formula, symmetry, method, mean atomic volume [Å³ per atom], experiment
Zn₃N₂ (trizinc dinitride), "P6₃mc, no. 186", DFT-r2SCAN, 12.9, -
CsTl2Bi2Ta3O12, R-3m, DFT-r2SCAN, 19.4, -
Zr2CS2, P-3m1, DFT-r2SCAN, 19.2, -
Mg₃Ga₁₀Sn₃P₁₆, "P4̄3n, no. 218", DFT-r2SCAN, 21.9, -
In₄P₃N₉, "P2₁, no. 4", DFT-HSE06, 13.1, -
Ta5Ir31Pd4, P-6m2, DFT-r2SCAN, 14.6, -
TlLaTiO4, P4/nmm, r2SCAN+rVV10, 14.9, -
HfZr₂PS₄, "R3̄m, no. 166", DFT-r2SCAN, 22.4, -
LiB₂N₂, "Cm, no. 8", r2SCAN+rVV10, 8.9, -
RuOsSi₄, "Cm, no. 8", DFT-r2SCAN, 14.0, -
half-Heusler HfPtSn, -, DFT-r2SCAN, 21.2, volume 20.94 Å³/atom (diffraction)
Tl₂Ge₂Te₃, "R3̄m, no. 166", DFT-r2SCAN, 32.2, -
Ti₃ON₃, "I4̄3m, no. 217", DFT-r2SCAN, 10.7, -
In2Se3, Cm, r2SCAN+rVV10, 27.5, In2Se3 (R-3m): volume 27.85 Å³/atom (diffraction)
GaSiAs, Imm2, DFT-r2SCAN, 21.9, -
Cu₃ZnScTe₄, "P4̄3m, no. 215", r2SCAN+rVV10, 25.1, -
Tl4Ta3WO12, R-3m, r2SCAN+rVV10, 14.9, -
Mg₃Hg(SO₄)₄, "P4̄m2, no. 115", DFT-r2SCAN, 11.0, -
Mg2P2Se6, R-3, HSEsol, 24.2, volume 23.91 Å³/atom (diffraction)
HgCdTe₂, "I4̄2m, no. 121", r2SCAN+rVV10, 34.5, -
CsBa₁₁Th₄Au₂₄Zn₈, "P6mm, no. 183", DFT-r2SCAN, 27.1, -
LiInSiTeSe₃, "P1, no. 1", r2SCAN+rVV10, 26.8, -
BiAsO3, P21/c, r2SCAN+rVV10, 14.9, -
Rb₆K₂Na₃InAl₄F₂₄, "R3̄m, no. 166", DFT-r2SCAN, 14.8, -